Al2MoC2 (P-6m2, No. 187) by HSE06 => N(E) within ~0.2 eV of EF 0.267 states/eV per atom
SnTiTe4 (P2/m, No. 10) by vdW-DF-cx => N(E) within ~0.2 eV of EF 0.484 states/eV per atom
TaW7 (P4/mmm, No. 123), (100) in-plane biaxial strain of +1% by LDA => N(E) within ~0.2 eV of EF 0.380 states/eV per atom
Sc4TiCd5 (P4/mmm, No. 123) by optB88-vdW => N(E) within ~0.2 eV of EF 1.075 states/eV per atom, spin polarisation near the Fermi level 2.22 %, largest local spin magnetic moment μ_spin 0.963 μ_B
Sc4PdAg2Ga (R-3m, No. 166) by r2SCAN => N(E) within ~0.2 eV of EF 0.723 states/eV per atom, VRH shear modulus G 36.27 GPa, E_Hill 96.61 GPa, c11 150.1 GPa, c12 75.05 GPa, c13 62.07 GPa
AgCuCoSn (Pmmm, No. 47) by r2SCAN => N(E) within ~0.2 eV of EF 0.632 states/eV per atom, ⟨vF⟩ 3.828 10⁵ m/s
CsHfBr3 (P63/mmc, No. 194) by PBEsol => N(E) within ~0.2 eV of EF 0.530 states/eV per atom
MnCoGe (P63/mmc, No. 194) by LDA => N(E) within ~0.2 eV of EF 0.733 states/eV per atom, spin polarisation near the Fermi level -9.65 %, largest local spin magnetic moment μ_spin 2.840 μ_B [measured: ordered moment = 2.4 μB (hexagonal Ni2In-type, for Mn, NMR)]
Ti8Cr (I4/mmm, No. 139) by r²SCAN+rVV10 => N(E) within ~0.2 eV of EF 1.726 states/eV per atom
A15 Nb3Te by PBEsol => N(E) within ~0.2 eV of EF 0.520 states/eV per atom
MoMnFeZn (F-43m, No. 216) by rVV10 => N(E) within ~0.2 eV of EF 0.959 states/eV per atom, ⟨vF⟩ 1.835 10⁵ m/s, spin polarisation near the Fermi level -75.90 %, largest local spin magnetic moment μ_spin 0.689 μ_B
CrPt7 (I4/mmm, No. 139), +3% [001] uniaxial strain by WC => N(E) within ~0.2 eV of EF 1.476 states/eV per atom, spin polarisation near the Fermi level 33.53 %, largest local spin magnetic moment μ_spin 2.664 μ_B
WRu8 (I4/mmm, No. 139) by BEEF-vdW => N(E) within ~0.2 eV of EF 1.206 states/eV per atom
Sc2TiO (P63/mmc, No. 194), (0001) in-plane biaxial strain of -1% by BEEF-vdW => N(E) within ~0.2 eV of EF 0.915 states/eV per atom, ΔE vs. the undeformed cell 2.698 meV/atom, ⟨σ∥⟩ (tension positive) -2.583 GPa
ZrRuCuAl (F-43m, No. 216) by r²SCAN+SOC => N(E) within ~0.2 eV of EF 0.552 states/eV per atom
NiIr5 (Cmmm), +2% biaxial strain in the (001) plane, other dimensions held by r2SCAN => N(E) within ~0.2 eV of EF 1.287 states/eV per atom, ΔE vs. the undeformed cell 24.83 meV/atom, ⟨σ∥⟩ (tension positive) 13.83 GPa
ZrTiTe4 (P2/m) by r²SCAN+rVV10 (remark: doubtful: the average over energy may be far from the value at the Fermi level itself, and can even change the other way) => N(E) within ~0.2 eV of EF 0.306 states/eV per atom
LuNi3Si2 (P6/mmm, No. 191), (0001) in-plane biaxial strain of +1% by rev-vdW-DF2 => N(E) within ~0.2 eV of EF 0.653 states/eV per atom
InTe (Pm-3m, No. 221) by GW (G₀W₀@PBEsol) (remark: doubtful: the k-mesh, or the interpolation on it, may be too coarse) => N(E) within ~0.2 eV of EF 0.571 states/eV per atom
AuAl (P21/m, No. 11), +1.5% [001] uniaxial strain by r²SCAN+rVV10 => N(E) within ~0.2 eV of EF 0.222 states/eV per atom
U3Si2C2 (I4/mmm, No. 139) by PBEsol+SOC => N(E) within ~0.2 eV of EF 1.904 states/eV per atom, largest local spin magnetic moment μ_spin 1.081 μ_B, largest magnitude of the atomic orbital moment μL 0.588 μ_B
CaCuO2 (P4/mmm), +5.4% shear strain between [001] and [100] by WC => N(E) within ~0.2 eV of EF 0.176 states/eV per atom, ⟨vF⟩ 6.685 10⁵ m/s, ΔE vs. the undeformed cell 4.172 meV/atom, τ 2.147 GPa
AlTaSe4 (P2/m, No. 10) by r²SCAN+D3(BJ) => N(E) within ~0.2 eV of EF 0.136 states/eV per atom
Sn2Pb3Si3 (Amm2), +1.5% biaxial strain in the (001) plane by LAK (remark: doubtful: the k-mesh, or the interpolation on it, may be too coarse) => N(E) within ~0.2 eV of EF 0.113 states/eV per atom